According to DFT (r2SCAN), ordered KMg0.5Cd3.5 in I4/mmm, No. 139 has a volume of 28.4 A^3/atom.

According to hybrid DFT (HSE06), K2Cu2GeS4 in C222 has a volume of 23.6 A^3/atom.

According to r2SCAN+rVV10, BaCu2O3 in Cmmm, No. 65 has a volume of 14.7 A^3/atom.

According to r2SCAN+rVV10, La2O3Te in Cc, No. 9 has a volume of 19.4 A^3/atom.

According to DFT (PBE), KMgSb in P4/nmm, No. 129 has a volume of 32.5 A^3/atom. In experiments on it, the volume is 31.65 Å³/atom (diffraction).

At the DFT (r2SCAN) level, Na3V5O12 in C2/c, No. 15 shows a volume of 13.4 A^3/atom.

According to DFT (r2SCAN), KPt4BAs2 in P4/mmm has a volume of 18.8 A^3/atom.

According to DFT (r2SCAN), PdUO4 in P-1, No. 2 (spin polarization neglected) has a volume of 14.4 A^3/atom.

At the HSEsol level, Tl2CdSnTe4 in I-42m, No. 121 shows a volume of 31.8 A^3/atom. As measured, it has a volume of 32.02 Å³/atom (175 K, diffraction).

At the DFT (r2SCAN) level, Rb2WNF5 in Cm, No. 8 shows a volume of 17.1 A^3/atom.

According to DFT (r2SCAN), K2BC3N3 in Fdd2, No. 43 has a volume of 17.8 A^3/atom.

According to DFT (r2SCAN), Sc6NpO12 in R-3 has a volume of 11.8 A^3/atom.

According to DFT (r2SCAN), KWN2 in I-42d, No. 122 has a volume of 18.3 A^3/atom.

According to r2SCAN+U, BaSmCuFeO5 in P4mm, No. 99 has a volume of 13.1 A^3/atom.

At the r2SCAN+rVV10 level, SrSiS3 in P2_1/c, No. 14 shows a volume of 26.9 A^3/atom.

At the DFT (PBE) level, CaGdBi in P6_3/mmc, No. 194 shows a volume of 30.4 A^3/atom.